Calculated properties

When an orthorhombic Mo2NiB2(010) slab (9.0 Å film) is calculated with LDA, the vacuum work function is 5.41 eV.
We ran HSE06 on a nanosheet of α-SnSe (Pnma, no. 62) (4 layers) (remark: doubtful: the step to a band edge, which was taken from another method's bands, may not hold here) and found that its calculated bandgap is 1.20 eV. As measured, SnSe (alpha phase monolayer, staggered black-phosphorus type, Pnma) has a band gap of 2.12 eV (monolayer, film, 4.2 K, scanning tunneling spectroscopy).
When Ni3Al4 (C2/m, no. 12) is calculated with r2SCAN (remark: doubtful: it includes the strain energy of another functional's geometry), the formation enthalpy is -0.38 eV/atom.
When a MnNiP(010) slab (Pnma, no. 62) (6.9 Å film) is calculated with LDA, the vacuum work function is 4.59 eV.